{"compound": "ordered Ba0.5Ca0.5CdSi", "space_group": "Pmm2, No. 25", "method": "PBEsol", "mean density of states in a window of roughly ±0.2 eV centred on EF [states/eV per atom]": 0.418}
{"compound": "BiFeSr2O6", "space_group": "P4/mmm, No. 123", "system": "constrained to the Sr2FeNbO6 lattice", "method": "r²SCAN", "mean density of states in a window of roughly ±0.2 eV centred on EF [states/eV per atom]": 0.095, "spin polarization ratio near the Fermi energy [%]": 19.71, "max. atomic spin moment ms [Bohr magnetons]": 3.896}
{"compound": "ordered Zr0.5Ti0.5Si", "space_group": "Pmm2, No. 25", "system": "at 10 GPa", "method": "WC", "mean density of states in a window of roughly ±0.2 eV centred on EF [states/eV per atom]": 0.503}
{"compound": "Ge4SiC3", "space_group": "P3m1", "method": "AM05", "mean density of states in a window of roughly ±0.2 eV centred on EF [states/eV per atom]": 0.268}
{"compound": "Pt2ZrLi", "space_group": "Fm-3m, No. 225", "system": "at 2 GPa", "method": "PBEsol", "mean density of states in a window of roughly ±0.2 eV centred on EF [states/eV per atom]": 0.470, "mean Fermi speed [10⁵ m/s]": 7.546}
{"compound": "ZrTaC2", "space_group": "R-3m", "system": "+4.5% shear strain between [1-100] and [0001]", "method": "revTPSS", "mean density of states in a window of roughly ±0.2 eV centred on EF [states/eV per atom]": 0.282, "mean Fermi speed [10⁵ m/s]": 7.206, "strain energy [meV atom⁻¹]": 18.22, "shear component of the stress tensor [GPa]": 10.87}
{"compound": "Cu2RhPt", "space_group": "R3m, No. 160", "method": "optB88-vdW", "mean density of states in a window of roughly ±0.2 eV centred on EF [states/eV per atom]": 1.119, "mean Fermi speed [10⁵ m/s]": 3.269}
{"compound": "MnNi3", "space_group": "P4/mmm", "expt.": "MnNi3 (Pm-3m): ordered moment = 3.2 μB (for Mn, ordered alloy)", "method": "PBE", "remark": "not the ground state", "mean density of states in a window of roughly ±0.2 eV centred on EF [states/eV per atom]": 1.818, "mean Fermi speed [10⁵ m/s]": 1.979, "spin polarization ratio near the Fermi energy [%]": 0.90, "max. atomic spin moment ms [Bohr magnetons]": 1.980}
{"compound": "Cr3TiN4", "space_group": "Pm-3m, No. 221", "method": "AM05", "mean density of states in a window of roughly ±0.2 eV centred on EF [states/eV per atom]": 0.818, "spin polarization ratio near the Fermi energy [%]": 49.40, "max. atomic spin moment ms [Bohr magnetons]": 2.248}
{"compound": "BaReSbBi", "space_group": "I4/mmm", "method": "PBE", "remark": "doubtful", "mean density of states in a window of roughly ±0.2 eV centred on EF [states/eV per atom]": 0.661}
{"compound": "AlNi6Pt", "space_group": "P4/mmm, No. 123", "method": "PBE", "mean density of states in a window of roughly ±0.2 eV centred on EF [states/eV per atom]": 1.396, "spin polarization ratio near the Fermi energy [%]": -55.97, "max. atomic spin moment ms [Bohr magnetons]": 0.343}
{"compound": "TiSi", "space_group": "Cmmm, No. 65", "method": "SCAN", "mean density of states in a window of roughly ±0.2 eV centred on EF [states/eV per atom]": 0.501}
{"compound": "Nb5W", "space_group": "P2/m, No. 10", "method": "PBEsol", "mean density of states in a window of roughly ±0.2 eV centred on EF [states/eV per atom]": 1.207}
{"compound": "Mg4Pd", "space_group": "Ccce, No. 68", "method": "WC", "mean density of states in a window of roughly ±0.2 eV centred on EF [states/eV per atom]": 0.406}
{"compound": "YBaAs", "space_group": "I4/mmm, No. 139", "system": "+2% (110) biaxial strain, out-of-plane dimension fixed", "method": "rSCAN", "mean density of states in a window of roughly ±0.2 eV centred on EF [states/eV per atom]": 0.927}
{"compound": "FeCu", "space_group": "P-6m2, No. 187", "system": "constrained to the NiFe lattice", "expt.": "unstrained Fe0.5Cu0.5 (alloy, Fm-3m): ordered moment = 2.35 μB (for Fe, low-temperature saturation magnetization)", "method": "PBEsol", "mean density of states in a window of roughly ±0.2 eV centred on EF [states/eV per atom]": 0.824, "mean Fermi speed [10⁵ m/s]": 3.607, "spin polarization ratio near the Fermi energy [%]": -34.07, "max. atomic spin moment ms [Bohr magnetons]": 2.189}